Experimentally, unstrained MgSc2S4 (Fd-3m) has a band gap of 3.0 eV (powder, 300 K, optical).
Task: estimate the r2SCAN+D3(BJ) result for rhombohedral MgSc₂S₄ (R3̄m) (+5.4% shear strain between [11-20] and [1-100]).
Answer: computed band gap 1.94 eV

Task: estimate the LAK result for cubic KNiCl₃ (Pm3̄m) (on the lattice of KHgCl3).
Answer: computed band gap 1.38 eV

Task: estimate the r2SCANh result for triclinic MgGaF₅ (P1̄).
Answer: computed band gap 6.36 eV

Task: estimate the HISS result for CaMg6Pr (P-6m2).
Answer: computed band gap 0.00 eV

Q: What does AM05 give for cubic NbPt₃ (Pm3̄m) (-0.75% uniaxial strain along [001])?
A: The computed band gap is 0.00 eV.

Task: estimate the DFT (LDA) result for orthorhombic SrSe₂ (Pnnm).
Answer: computed band gap 1.25 eV

Q: What does DFT-HSE06 give for Ba4SnGe3O12 (P1) (+1% biaxial strain in the (001) plane)?
A: The computed band gap is 4.70 eV.

Task: estimate the DFT-PBEsol result for tetragonal La₄Ag₃Au (P4/mmm) (at 2 GPa).
Answer: computed band gap 0.00 eV

In the lab, unstrained Au (Fm-3m) shows a band gap of 0 eV (a metal, no gap).
Q: What does HSEsol give for Au (+2.4% uniaxial strain along [110], other dimensions held)?
A: The computed band gap is 0.00 eV.

Task: estimate the PBEsol+DMFT result for tetragonal Co₈Ga (I4/mmm).
Answer: computed band gap 0.00 eV

Task: estimate the DFT-HSE06 result for tetragonal Fe₂ZnGa (I4/mmm).
Answer: computed band gap 0.00 eV

Task: estimate the r2SCANh result for monoclinic HfZr₃Se₁₂ (Cm) (-3% uniaxial strain along [010]).
Answer: computed band gap 0.91 eV

Task: estimate the TASK result for orthorhombic Ti₂MoGe₆ (C222) (+0.5% biaxial strain in the (001) plane).
Answer: computed band gap 0.00 eV

Q: What does RS-DDH give for monoclinic C₂₀H₈S₂ (P2₁/c)?
A: The computed band gap is 3.39 eV.

Task: estimate the r2SCAN+rVV10 result for trigonal Ti₂CoPd₂Si₄ (P3̄m1) (-0.8% uniaxial strain along [11-20]).
Answer: computed band gap 0.00 eV

Task: estimate the DFT-HSE06 result for CoSn4 (P4/nbm).
Answer: computed band gap 0.00 eV

Task: estimate the DFT (LDA) result for Li3AgI4 (Pc).
Answer: computed band gap 2.76 eV

Experimentally, Si (Cmcm) has a band gap of 1.29 eV (powder, optical absorption edge).
Task: estimate the DFT-r2SCAN result for open-framework Si (Si24) (Cmcm).
Answer: computed band gap 0.70 eV

Task: estimate the DFT (LDA) result for ZrNiGe (P4/nmm).
Answer: computed band gap 0.00 eV

Q: What does PBEsol+DMFT give for cubic MgV₃N (Pm3̄m) (on the lattice of MgTi3N)?
A: The computed band gap is 0.00 eV.

Task: estimate the HSE06+D3 result for monoclinic AuCl₃ (P2₁/c) (-1% biaxial strain in the (001) plane).
Answer: computed band gap 2.59 eV

Task: estimate the DFT-HSE06 result for Ga2STe2 (Imm2) (+1.5% biaxial strain in the (100) plane).
Answer: computed band gap 2.37 eV

Q: What does DFT-HSE06 give for hexagonal MoAu₅ (P6̄2m) (+2% biaxial strain in the (0001) plane, other dimensions held)?
A: The computed band gap is 0.00 eV.

Q: What does optB86b-vdW give for trigonal ZrTaSe₂Te₂ (P3̄m1) (at 0.5 GPa)?
A: The computed band gap is 0.00 eV.

Task: estimate the EV93 result for trigonal WHfS₂Te₂ (P3̄m1) (-0.5% biaxial strain in the (0001) plane).
Answer: computed band gap 0.00 eV

Task: estimate the rev-vdW-DF2 result for monoclinic ScZrFeGe₂ (C2/m).
Answer: computed band gap 0.00 eV

Q: What does DFT-PBEsol give for rhombohedral NaBe₄P₃ (R3̄m) (on the lattice of NaBe4As3)?
A: The computed band gap is 0.63 eV.

Q: What does DFT-HSE06 give for rhombohedral In₄AlN₄As (R3m) (-2.4% uniaxial strain along [0001])?
A: The computed band gap is 0.00 eV.

Q: What does B1WC give for triclinic C₄H₁₂F₄O₂Se₂Sn₂ (P1̄) (at 2 GPa)?
A: The computed band gap is 4.69 eV.

Task: estimate the HSE06+D3 result for C4H10N4O2 (P21/c) (+3.6% shear strain between [010] and [001]).
Answer: computed band gap 5.77 eV

Task: estimate the PBEsol+SOC result for orthorhombic UBC (Cmcm) (+1.6% biaxial strain in the (001) plane).
Answer: computed band gap 0.00 eV

Experimentally, unstrained LaGaO3 (Pnma) has a band gap of 4.4 eV.
Task: estimate the r2SCANh result for rhombohedral perovskite LaGaO₃ (+3.6% shear strain between [0001] and [1-100]).
Answer: computed band gap 5.19 eV